Calculated properties

PbRuO4 (Cmmm) (external pressure of 12 GPa) was studied in GGA-PBEsol, where its density of electronic states g(E) within roughly 0.4 eV on either side of the Fermi level equals 0.390 states/eV per atom and its largest single-site spin moment (m_max) equals 0.917 μ_B.
Within r2SCAN+D3(BJ), LiZn2O3 (C2/c) (-2.4% uniaxial strain along [010], other dimensions held) (remark: doubtful) is found to have a density of electronic states g(E) within roughly 0.4 eV on either side of the Fermi level of 0.551 states/eV per atom.
Within GGA-PBE, VTi2NbSi8 (Amm2) is found to have a density of electronic states g(E) within roughly 0.4 eV on either side of the Fermi level of 0.448 states/eV per atom.
RuCo3Si8 (R-3m) was studied in LDA, where its density of electronic states g(E) within roughly 0.4 eV on either side of the Fermi level equals 0.367 states/eV per atom.
Within GGA-PBE, W12Pt2AgAl (P2/m) is found to have a density of electronic states g(E) within roughly 0.4 eV on either side of the Fermi level of 0.721 states/eV per atom.
Within r2SCAN+SOC, ordered W0.25Mo0.75N (P63mc) (external pressure of 2.5 GPa) is found to have a density of electronic states g(E) within roughly 0.4 eV on either side of the Fermi level of 0.368 states/eV per atom.
Within GGA-PBE, MoRuSiGe (Pmm2) is found to have a density of electronic states g(E) within roughly 0.4 eV on either side of the Fermi level of 0.688 states/eV per atom.
Within GGA-PBE, IrIn2 (Fddd) ((010) biaxial strain, ε = -0.8%) is found to have a density of electronic states g(E) within roughly 0.4 eV on either side of the Fermi level of 0.536 states/eV per atom, a strain-induced change in total energy of 1.634 meV/atom and a mean in-plane stress σ∥ (positive = tensile) of -1.504 GPa.
Within vdW-DF-C09, CuSe (Cmcm) (+1.6% biaxial strain in the (001) plane, other dimensions held) is found to have a density of electronic states g(E) within roughly 0.4 eV on either side of the Fermi level of 0.425 states/eV per atom, a strain-induced change in total energy of 6.808 meV/atom and a mean in-plane stress σ∥ (positive = tensile) of 3.174 GPa.
TiMoN2 (P-3m1) was studied in LDA, where its density of electronic states g(E) within roughly 0.4 eV on either side of the Fermi level equals 0.362 states/eV per atom.
In2Ga (Fmmm) (ordered Fmmm structure) was studied in GGA-PBE, where its density of electronic states g(E) within roughly 0.4 eV on either side of the Fermi level equals 0.427 states/eV per atom.
Within LDA, InCuO (Cmme) is found to have a density of electronic states g(E) within roughly 0.4 eV on either side of the Fermi level of 0.173 states/eV per atom.
Within GGA-PBEsol, ferberite (FeWO4) (P2/c) (spins ferromagnetic) is found to have a density of electronic states g(E) within roughly 0.4 eV on either side of the Fermi level of 0.478 states/eV per atom, a spin polarisation near the Fermi level of -99.81 % and a largest single-site spin moment (m_max) of 3.405 μ_B. In the lab, FeWO4 (P2/c) shows an ordered moment of 4.75 μB (for Fe, at 30 K, by neutron diffraction, on a powder).
Within LDA, Ta5MoN6 (P-31m) is found to have a density of electronic states g(E) within roughly 0.4 eV on either side of the Fermi level of 0.300 states/eV per atom.
KCd13 (Fm-3c) was studied in LDA, where its density of electronic states g(E) within roughly 0.4 eV on either side of the Fermi level equals 0.240 states/eV per atom.
LuCo4B (P6/mmm) was studied in GGA-PBEsol, where its density of electronic states g(E) within roughly 0.4 eV on either side of the Fermi level equals 1.141 states/eV per atom, its spin polarisation near the Fermi level equals -51.41 % and its largest single-site spin moment (m_max) equals 1.545 μ_B.
Within GGA-PBE, Bi2Te (P-3m1) ((0001) biaxial strain, ε = -0.75%) (remark: doubtful) is found to have a density of electronic states g(E) within roughly 0.4 eV on either side of the Fermi level of 0.511 states/eV per atom.
WHf3Te8 (Imm2) was studied in rev-vdW-DF2, where its density of electronic states g(E) within roughly 0.4 eV on either side of the Fermi level equals 0.573 states/eV per atom.
Within r²SCAN, Mg2NiCd2Zn (F222) (+1% uniaxial deformation along [100]) is found to have a density of electronic states g(E) within roughly 0.4 eV on either side of the Fermi level of 0.288 states/eV per atom, a strain-induced change in total energy of 0.197 meV/atom and a uniaxial stress σ (positive in tension) of 0.581 GPa.
WVSn2S8 (C2/m) was studied in r²SCAN, where its density of electronic states g(E) within roughly 0.4 eV on either side of the Fermi level equals 0.481 states/eV per atom.
Within LDA, arsenolamprite (As) is found to have a density of electronic states g(E) within roughly 0.4 eV on either side of the Fermi level of 0.129 states/eV per atom.
ordered MoVS3.5Te0.5 (P3m1) was studied in r2SCAN+rVV10, where its density of electronic states g(E) within roughly 0.4 eV on either side of the Fermi level equals 0.248 states/eV per atom, its spin polarisation near the Fermi level equals -34.27 % and its largest single-site spin moment (m_max) equals 0.983 μ_B.
RbTe2Se6 (R-3m) (external pressure of 2 GPa) was studied in r²SCAN, where its density of electronic states g(E) within roughly 0.4 eV on either side of the Fermi level equals 0.440 states/eV per atom.
Within WC, Hf2Ti3VN6 (Cm) is found to have a density of electronic states g(E) within roughly 0.4 eV on either side of the Fermi level of 0.404 states/eV per atom.